Computed values

| compound | symmetry | case | experimental value | method | remark | ρph(300 K) in the ab plane [μΩ cm] | c-axis electron-phonon resistivity at 300 K [μΩ cm] | electron-phonon coupling strength λ | 300 K electron mean free path [nm] |
|---|---|---|---|---|---|---|---|---|---|
| NbPt2Zn3 | P4/mmm | on the lattice of NbNi2Zn3 | - | DFT (PBEsol) | - | 7.530 | 10.41 | 0.224 | 23.34 |
| YB₂C₂ | I4/mcm, #140 | - | YB2C2 (P4/mbm): electron–phonon coupling constant 0.4 (polycrystal, by McMillan's formula, McMillan formula with Tc = 1.0 K) | DFT (r2SCAN) | - | 13.97 | 17.09 | 0.489 | 10.45 |
| TaSi₂C₃ | P6₃mc, #186 | - | - | DFT (r2SCAN) | - | 142.4 | 102.8 | 0.852 | 1.794 |
| MgLaCu2 | R-3m | - | - | DFT (PBEsol) | - | 18.75 | 53.70 | 0.462 | 5.250 |
| SrZnIn2Sn | I4mm | - | - | DFT (r2SCAN) | - | 28.13 | 65.28 | 0.434 | 9.190 |
| W2IrCo | P4/mmm | on the lattice of W2IrRh | - | DFT (r2SCAN) | - | 12.39 | 19.03 | 0.411 | 7.311 |
| InBaGe | P3m1, #156 | - | - | DFT (PBEsol) | - | 80.07 | 111.9 | 0.841 | 2.927 |
| Cu₅Si | R32, #155 | - | - | DFT (r2SCAN) | - | 8.006 | 7.364 | 0.313 | 14.22 |
| Ti4AuAsC2 | P-6m2 | - | - | DFT (r2SCAN) | - | 54.84 | 87.51 | 0.911 | 2.888 |
| GaAgAu₅ | P4/mmm, #123 | - | - | DFT (r2SCAN) | - | 7.354 | 8.161 | 0.400 | 14.25 |
| ζ-V₄C₃ | - | - | - | DFT (r2SCAN) | - | 28.41 | 52.35 | 0.330 | 4.960 |
| IrRu | R-3m | - | - | DFT (r2SCAN) | - | 6.526 | 6.882 | 0.547 | 6.720 |
| hcp Al | - | - | Al (Fm-3m): electron–phonon coupling constant 0.42 (inversion of superconducting tunnelling spectra); Al (fcc): resistivity 2.65 μΩ cm (293 K, printed as conductivity); Al (fcc, Fm-3m): resistivity 2.7 μΩ cm (298 K) | DFT (r2SCAN) | - | 2.592 | 2.192 | 0.435 | 21.48 |
| MgCu₅ | R32, #155 | - | - | DFT (r2SCAN) | - | 4.447 | 4.091 | 0.221 | 21.07 |
| MgNi₂La | R3̄m, #166 | - | - | DFT (r2SCAN) | - | 24.67 | 61.32 | 0.379 | 5.102 |
| CuMg | P4/mmm, #123 | - | - | DFT (PBEsol) | - | 4.135 | 4.104 | 0.263 | 21.32 |
| LaCa | P4/nmm, #129 | - | - | DFT (PBEsol) | - | 46.70 | 88.73 | 0.616 | 3.183 |
| PtLaP | P6₃/mmc, #194 | in the LaPtAs lattice | - | DFT (PBEsol) | doubtful | 48.98 | 179.6 | 0.186 | 9.113 |
| InTi₄SiC₂ | P6̄m2, #187 | - | - | DFT (r2SCAN) | - | 18.41 | 40.54 | 0.276 | 9.223 |
| La2AgAl7 | P-4m2 | - | - | DFT (r2SCAN) | - | 46.56 | 62.54 | 0.234 | 8.647 |
| AlRh₃ | I4/mmm, #139 | in the Ag₃Al lattice | - | DFT (PBEsol) | - | 128.2 | 205.9 | 1.004 | 1.741 |
| TaMoC₂ | P6₃/mmc, #194 | in the MoVC₂ lattice | - | DFT (PBEsol) | - | 17.03 | 38.19 | 0.585 | 4.426 |
| ZnPdCa₄ | P4/mmm, #123 | - | - | DFT (r2SCAN) | - | 19.96 | 11.15 | 0.209 | 13.40 |
| Al₃CuAgLa | P6̄m2, #187 | in the LaAgCuZn₃ lattice | - | DFT (r2SCAN) | - | 14.08 | 16.90 | 0.243 | 14.16 |